{"formula": "Ga2Al2GeO8", "sg": "C2/m", "case": "(001) surface, 22.9 Å film", "xc": "LDA", "calculated min. direct gap [eV]": 1.375}
{"formula": "monoclinic TaNbRu2 intermetallic", "sg": "#10", "case": "(100) surface, 9.0 Å thin film", "xc": "r2SCAN", "remark": "doubtful: it includes the strain energy of another functional's geometry", "surface energy σ [J/m2]": 2.32}
{"formula": "orthorhombic tin silicide SnSi3", "sg": "#31", "case": "(100) surface, H-capped slab of thickness 6.0 Å", "xc": "HSE06@PBE", "ionization potential (IP) [eV]": 5.13}
{"formula": "SiO2", "sg": "P21", "xc": "non-SCC DFTB (tight binding)", "volume [Å³ per atom]": 13.9, "experiment": "SiO2 (P3221): volume 13.03 Å³/atom (diffraction)"}
{"formula": "rhombohedral NiPt intermetallic", "sg": "#166", "case": "(11-20) surface, 9.3 Å thin film", "xc": "PBEsol", "average DOS within approximately ±0.2 eV of the Fermi level [states/eV per atom]": 1.559, "spin polarization around the Fermi energy [%]": -62.54, "largest local magnetic moment (spin contribution) [Bohr magnetons]": 0.916}
{"formula": "hexagonal magnesium indium titanium nitride MgIn2TiN4", "sg": "#187", "xc": "PET-OMAD-S (machine-learned potential)", "volume [Å³ per atom]": 13.2}
{"formula": "monoclinic magnesium zinc oxide Mg4ZnO5", "sg": "#12", "case": "(100) surface, 12.9 Å thin film", "xc": "PBEsol", "conduction band minimum below the vacuum level [eV]": 4.04}
{"formula": "orthorhombic potassium triselenide", "sg": "#36", "xc": "PBE", "volumetric mass density [g/cc]": 3.272, "average nearest-neighbor distance [angstrom]": 2.793, "a-axis lattice constant [angstrom]": 7.685, "unit-cell edge length b [angstrom]": 10.75, "unit-cell edge length c [angstrom]": 7.744, "mean K–neighbor distance (8 nearest neighbors) [angstrom]": 3.487, "experiment": "density 3.31 g/cm³ (directly measured, not X-ray density), a = 7.692, b = 10.408, c = 7.717 Å (diffraction, on the paper's own axes)"}
{"formula": "monoclinic ZrGeSi4N8", "sg": "#6", "xc": "LDA", "electron effective mass [mₑ]": 0.81}
{"formula": "monoclinic Si3C2Ge", "sg": "#6", "xc": "PBE", "average DOS within approximately ±0.4 eV of the Fermi level [states/eV per atom]": 0.130}
{"formula": "Ge2NBr", "sg": "Pmn21", "case": "sheet, 2 layers", "xc": "LDA", "ionization potential (IP) [eV]": 5.35}
{"formula": "tetragonal Hf2V2GeSi", "sg": "#99", "case": "neutral H interstitial, 24-atom simulation cell", "xc": "PBE", "average DOS within approximately ±0.4 eV of the Fermi level [states/eV per atom]": 0.452}
{"formula": "CdBiS2Br", "sg": "C2/m", "case": "(010) surface, 6.0 Å film", "xc": "r2SCAN", "ionization potential (IP) [eV]": 5.86}
{"formula": "4H-cadmium iodide", "case": "atomically thin sheet, layer count 1", "xc": "PBE+D3(BJ)", "formation energy [eV/atom]": -0.81}
{"formula": "orthorhombic K4Na4O2ICl3", "sg": "#38", "xc": "r2SCAN", "volumetric mass density [g/cc]": 2.222, "average nearest-neighbor distance [angstrom]": 2.468, "a-axis lattice constant [angstrom]": 7.361, "unit-cell edge length b [angstrom]": 7.342, "unit-cell edge length c [angstrom]": 14.20, "⟨d_NN⟩ for I [angstrom]": 2.867}
{"formula": "orthorhombic CoPt2Ni intermetallic", "sg": "#47", "case": "(110) surface, 4.4 Å thin film", "xc": "PBE", "surface energy σ [J/m2]": 1.73}
{"formula": "silicon-I", "case": "(111) surface, H-capped slab of thickness 9.5 Å", "xc": "PBEsol", "conduction band minimum below the vacuum level [eV]": 3.56}
{"formula": "orthorhombic Sn2GeSi3N8", "sg": "#44", "case": "B substitutional on Si (4-fold site), on 1 of 6 sublattice sites", "xc": "PBE", "remark": "doubtful: the moment doesn't fit the electron count, so bands are partly filled on this k-mesh", "total spin moment per cell [Bohr magnetons]": 0.874, "largest local magnetic moment (spin contribution) [Bohr magnetons]": 0.251}
{"formula": "tetragonal WGeSi", "sg": "#107", "case": "neutral vacancy on the Si sublattice, relative to the pure elements, supercell of 27 atoms", "xc": "LDA", "remark": "doubtful: it includes the strain energy of another functional's geometry", "formation energy E_f [eV]": 2.11}
{"formula": "hexagonal HgSn3 intermetallic", "sg": "#194", "xc": "r2SCAN", "calculated band gap [eV]": 0.00}
{"formula": "monoclinic lithium silver selenide LiAgSe", "sg": "#4", "case": "(100) surface, 12.3 Å thin film", "xc": "vdW-DF-cx", "remark": "doubtful: it includes the strain energy of another functional's geometry", "surface energy σ [J/m2]": 0.62}
{"formula": "ScGeBi3Te7", "sg": "P3m1", "case": "neutral Te vacancy (site 7 of 7), 36-atom cell, from the pure elements", "xc": "LDA", "remark": "doubtful: it includes the strain energy of another functional's geometry", "formation energy E_f [eV]": 3.22}
{"formula": "monoclinic titanium tungsten carbide Ti3W3C5", "sg": "#8", "xc": "PBEsol", "a-axis lattice constant [angstrom]": 5.258, "unit-cell edge length b [angstrom]": 9.084, "unit-cell edge length c [angstrom]": 5.282}
{"formula": "full-Heusler VMn2Al", "case": "(110) surface, 6.1 Å thin film", "xc": "PBE", "remark": "doubtful", "magnetic moment per atom [μB per atom]": 0.80}